Calculated properties

When post-perovskite MgGeO$_3$ ((100) in-plane biaxial strain of +0.5%) is calculated with HSE12, the calculated band gap is 5.2 eV. Measurements on unstrained MgGeO3 (Pbca) find an optical gap of 5.68 eV (polycrystal, 295 K, diffuse reflectance).

We ran r²SCAN on YSc$_2$GaN$_4$ (space group No. 65) ((001) in-plane biaxial strain of -0.8%) and found that its calculated band gap is 0.8 eV.

We ran B1WC on LiVTe$_2$ (space group No. 194) and found that its calculated band gap is 1.0 eV.

We ran HSE06 on Ba$_2$AgCuSb$_2$ (space group No. 187) and found that its calculated band gap is 0.5 eV.

When ScIr$_2$Ga (space group No. 225) is calculated with LDA, the calculated band gap is 0.0 eV.

We ran HSE03 on Nb$_2$PdSi$_2$ (space group No. 71) and found that its calculated band gap is 0.0 eV.

When TlFeB2O6 (space group R-3) (on the lattice of InFeB2O6) is calculated with DSH, the calculated band gap is 4.7 eV.

We ran rSCAN on hcp Cd and found that its calculated band gap is 0.0 eV. When it is measured, the band gap is 0 eV (a metal, no gap).

When CsKF2 (space group R-3m) is calculated with CAM-B3LYP, the calculated band gap is 10.7 eV.

When fluorite-type MgH$_2$ is calculated with HSE06, the calculated band gap is 0.0 eV.

We ran rVV10+SOC on SrAsH (space group No. 11) ((010) in-plane biaxial strain of -0.8%) and found that its calculated band gap is 0.4 eV.

When Zn$_2$Ge$_2$PAs$_3$ (space group No. 5) is calculated with r²SCAN, the calculated band gap is 0.9 eV.

When MgS (space group P63mc) (started as P63mc) is calculated with DD-RSH-CAM, the calculated band gap is 5.4 eV.

We ran HSE06 on wurtzite ZnSe (space group No. 186) ([11$\bar{2}$0], [1$\bar{1}$00] shear strain component = +1.8%) and found that its calculated band gap is 2.4 eV. In the lab, unstrained ZnSe (wurtzite, P63mc) shows a band gap of 2.8 eV (0 K, direct).

When AlSb (-1% [111] uniaxial strain) is calculated with HSE06, the calculated band gap is 1.7 eV. In experiments on unstrained AlSb (zincblende, F-43m), the band gap is 1.6 eV (0 K).

We ran r²SCAN on RbCs$_2$TeH (space group No. 123) and found that its calculated band gap is 2.3 eV.